Computed values

Within MACE-MPA-0 (machine-learned potential), monoclinic In₂H₂O₂SeS in Pm, No. 6 is found to have a volume per atom of 17 Å3/atom.
Within GGA-PBEsol, trigonal NbTa₂Hf₃C₆ in P3̄m1, No. 164 is found to have a volume per atom of 12 Å3/atom.
Heusler SnCo₂Sc was studied in optB86b-vdW, where its volume per atom equals 15 Å3/atom. In the lab, SnCo2Sc (Fm-3m) shows a volume of 14.81 Å³/atom (diffraction).
Within r²SCAN, rhombohedral AgNa₄Cl₅ in R3̄m, No. 166 is found to have a volume per atom of 22 Å3/atom.
Within GGA-PBEsol, tetragonal AgLi₂NaI₄ in I4̄2m, No. 121 is found to have a volume per atom of 35 Å3/atom.
Within r²SCAN, tetragonal GaPdRuHf in I4̄m2, No. 119 is found to have a volume per atom of 16 Å3/atom.
orthorhombic VNb₃CN₂ in Immm, No. 71 was studied in GGA-PBEsol, where its volume per atom equals 11 Å3/atom.
Within GFN1-xTB (tight binding), orthorhombic Ga₃AlP₄ in Amm2, No. 38 is found to have a volume per atom of 23 Å3/atom.
Within HISS, MgY4Zn2Al in R-3m is found to have a volume per atom of 24 Å3/atom.
hexagonal Ca₂Zn₂GeSn in P6̄m2, No. 187 was studied in r²SCAN, where its volume per atom equals 23 Å3/atom.
Within AM05, MnTiF6 in Fm-3m is found to have a volume per atom of 16 Å3/atom.
Within HSE12s, L12 Ni₃Mn in Pm3̄m, No. 221 (+1% strain applied along the [110] axis) (remark: doubtful: the cell isn't fully relaxed) is found to have a volume per atom of 13 Å3/atom. In experiments on unstrained Ni3Mn (Pm-3m), the volume is 11.60 Å³/atom (diffraction).
Ag5Al in P4/mmm (at 1.5 GPa) was studied in PET-MAD-S 1.6 (machine-learned potential), where its volume per atom equals 17 Å3/atom.
Within r²SCAN, orthorhombic AlGa₃In₂Sb₆ in Pmm2, No. 25 is found to have a volume per atom of 31 Å3/atom.
Within SevenNet-l3i5 (machine-learned potential), tetragonal Ga₄Sc₂Ca₄O₁₃ in I4̄2m, No. 121 is found to have a volume per atom of 17 Å3/atom.
Within PET-OMat-S (machine-learned potential), tetragonal Al₄AuRh₃ in P4/mmm, No. 123 is found to have a volume per atom of 14 Å3/atom.
monoclinic CdCu₂SiSTeSe₂ in Cm, No. 8 was studied in PET-OMat-S (machine-learned potential), where its volume per atom equals 23 Å3/atom.
Within LDA, tetragonal Ru₂SrGeAs in I4mm, No. 107 is found to have a volume per atom of 18 Å3/atom.
tungstenite (WS₂) in P6₃/mmc, No. 194 (-1% (0001) biaxial strain) was studied in GFN1-xTB (tight binding) (remark: doubtful: it relaxed to a cell whose proportions differ from the given one's by over 8%), where its volume per atom equals 17 Å3/atom. In experiments on unstrained WS2 (P63/mmc), the volume is 17.68 Å³/atom (diffraction).
Ba2TeH2 in I4/mmm was studied in r²SCAN, where its volume per atom equals 27 Å3/atom.
Within GGA-PBEsol, B2PSb in R3m is found to have a volume per atom of 15 Å3/atom.
Within GGA-PBEsol, monoclinic AuAg₂Pt₃Ca₃Sr₃ in C2, No. 5 (+2.4% (100) biaxial strain) is found to have a volume per atom of 26 Å3/atom.
HgZnSe2 in Pmc21 was studied in PET-OMat-S (machine-learned potential), where its volume per atom equals 27 Å3/atom.
rhombohedral Ga₂PSb in R3m, No. 160 (+1.2% (0001) biaxial strain) was studied in revPBE0+SOC, where its volume per atom equals 25 Å3/atom.
Within PET-OMAD-S (machine-learned potential), trigonal Ga₂Cu₂ScY in P3̄m1, No. 164 is found to have a volume per atom of 17 Å3/atom.
Within HSE, tetragonal ScLaS₂ in P4/mmm, No. 123 is found to have a volume per atom of 22 Å3/atom.
tetragonal PbGeTe₄ in I422, No. 97 (-0.5% (001) biaxial strain) was studied in GGA-PBEsol, where its volume per atom equals 30 Å3/atom.
orthorhombic Pb₅Se₃Te₂ in Immm, No. 71 (at 4 GPa) was studied in r²SCAN+rVV10, where its volume per atom equals 29 Å3/atom.
Within HSE, orthorhombic PbCdGeO₄ in Pmc2₁, No. 26 (-0.8% (100) biaxial strain) is found to have a volume per atom of 14 Å3/atom.
Within HSE, monoclinic CdNa₂SiS₃Te in Cm, No. 8 is found to have a volume per atom of 26 Å3/atom.
Within GGA-PBEsol, tetragonal CuNi₂Mo in P4/mmm, No. 123 is found to have a volume per atom of 12 Å3/atom.
Within GGA-PBEsol, tetragonal Al₂PtNb in P4/mmm, No. 123 (-0.75% strain applied along the [001] axis) is found to have a volume per atom of 15 Å3/atom.